Computed values

CuCrS2 (space group R3m) | r2SCAN | largest spin moment on one atom 2.998 μB [experimental value: ordered moment = 2.37 μB (for Cr, by neutron diffraction)]
Cu3Au-type Sc3In(111), 5.2 Å slab | PET-MAD-S 1.6 (machine-learned potential) | surface energy 1.28 J/m2
Te-I, Bi_Te, 1/27 substitution | PET-MAD-S 1.6 (machine-learned potential) | substitution energy -0.13 eV
SnSiGe2 (space group P3m1), In substituting for Si (site 3 of 3), 1 in 9 | HSEsol (remark: doubtful: the step to a band edge, which was taken from another method's bands, may not hold here) | computed gap between filled and empty levels 0.000 eV
EuGe2-type SrGe2 | PBE | lattice constant a 4.178 Å | lattice constant c 5.167 Å | density 4.951 g/cm³ | mean distance to the nearest neighbour 2.802 Å | shortest distance between two atoms 2.609 Å [experimental value: a = 4.104, c = 5.165 Å (experimental value quoted from Evers et al.)]
Ge2BiSbTe5(010) (space group Cm), 6.1 Å slab | WC | electron affinity 3.63 eV
ScAu2(001) (space group I4/mmm), 4.4 Å slab | WC | work function 4.30 eV
SrHfC3N6 (space group R3), Ca_Sr, 1/4 substitution | MACE-MPA-0 (machine-learned potential) | substitution energy -0.10 eV
Ge6Si (space group C2/m), Va_Si[0], 56-atom supercell, Si-rich conditions | PBE (remark: doubtful) | formation energy 1.79 eV
RhPtAl2 (space group P4/mmm), Rh_Pt[0], (001)-oriented, in-plane biaxial strain of -2.25%, supercell size 32 atoms | PBEsol | density of states within about 0.4 eV of the Fermi level 0.487 states/eV per atom
TaMoS4 (space group P-6m2), As_S (next to 3 Ta), 1/16 substitution | optB86b-vdW | density of states within about 0.4 eV of the Fermi level 0.366 states/eV per atom
RuCoGeSi (space group P21) | SevenNet-l3i5 (machine-learned potential) | bulk modulus 150 GPa
2H-SiC, P_Si, with 4.17% phosphorus | PBE | lattice constant a 3.085 Å | lattice constant c 5.072 Å | mean distance from the doped site to its 4 nearest neighbours 1.832 Å | change in volume per atom -0.493 %
zinc-blende CdSe (space group F-43m), (110) surface, 13.1 Å film | LDA | electron affinity 4.62 eV [experimental value: CdSe (hexagonal, P63mc): electron affinity = 4.95 eV]
Ti2AlN MAX phase, Va_Ti[0], 32-atom supercell, referenced to the pure elements | r2SCAN | formation energy 3.65 eV
Sc3In5BAl3N12 (space group P31m) | PBEsol | hole mass (harmonic mean over directions) 0.770 m_e | shear modulus (Hill average) 62.37 GPa | Young's modulus (Hill average) 165.6 GPa | elastic constant C11 259.8 GPa | elastic constant C12 117.2 GPa | elastic constant C13 108.2 GPa
monoclinic GaAlO3(001) (space group C2/m), 11.1 Å slab | HSE06@PBE | computed band gap 3.68 eV [experimental value: GaAlO3 (alloy, R-3c): band gap = 6.45 eV (film, XPS energy-loss onset)]
Ag2S (space group Cmcm), (010) surface, 10.4 Å film | r2SCAN | electron affinity 4.36 eV [experimental value: Ag2S (P21/c): electron affinity = 3.66 eV]
rock-salt ZrN, vanadium dopant on a Zr site, 1/16 substitution | PBEsol | density of states within about 0.4 eV of the Fermi level 0.338 states/eV per atom | spin polarisation near the Fermi level 4.24 % | net spin moment of the cell 1.114 μB | largest spin moment on one atom 1.186 μB
CsI, (001) film, ≈8 Å thick, Cs → Rb substitution at the outermost Cs sites | PBEsol | mean distance to the nearest neighbour 3.557 Å | height between the outermost atoms 3.663 Å | distance from a replaced site to the nearest atom of the rest of the film 3.557 Å
LaRu2P2(101) (space group I4/mmm), 7.5 Å slab | MACE-MPA-0 (machine-learned potential) | surface energy 1.31 J/m2
ferroelectric orthorhombic ZrO2(100), 5.3 Å slab | r2SCAN+rVV10 (remark: doubtful: the cells may differ in a second way, such as a distortion that only some of them made, so their differences needn't come from the stated change) | surface energy 1.57 J/m2 [experimental value: ZrO2 (phase not stated): mean surface energy = 0.6 J/m²]
Si3CGe2(11-20) (space group P3m1), 5.4 Å slab | LDA | mean distance to the nearest neighbour 2.138 Å | distance between the film's outermost nuclei 4.704 Å | shortest distance between two atoms 1.811 Å
In2AlSb2As(11-20) (space group P3m1), 8.9 Å slab | LDA (remark: doubtful: it includes the strain energy of another functional's geometry) | surface energy 0.57 J/m2
HfTiS2Se2 (space group Pm), sheet, 2-layer | PBE+D3(BJ) | work function 5.35 eV
NaScHgCd (space group P4mm) | PBEsol | density of states within about 0.2 eV of the Fermi level 0.743 states/eV per atom | mean Fermi velocity 3.890 10⁵ m/s | shear modulus (Hill average) 19.17 GPa | Young's modulus (Hill average) 49.31 GPa | elastic constant C11 52.31 GPa | elastic constant C12 36.28 GPa
HfSi2N4 (space group Pm) | PBE | formation energy -1.07 eV/atom
IrPdGe (space group P4/nmm), Au substituting for Pd, 1 in 8 | optB86b-vdW (remark: doubtful: it includes the strain energy of another functional's geometry) | substitution energy 0.35 eV
Cd2Zn3S3Se2 (space group R3m), (11-20) surface, 5.9 Å film | LAK | ionization potential 6.22 eV
LaYO3 (space group P3m1) | PBE0@PBE | computed smallest direct gap 6.985 eV
CdHg5Te6 (space group P31m), Va_Hg[0] (site 1 of 2), 36-site supercell | rSCAN | computed gap between filled and empty levels 0.000 eV
Zr2Ga (space group I4/mcm), Si_Ga, 1/8 substitution | PBEsol | density of states within about 0.4 eV of the Fermi level 0.921 states/eV per atom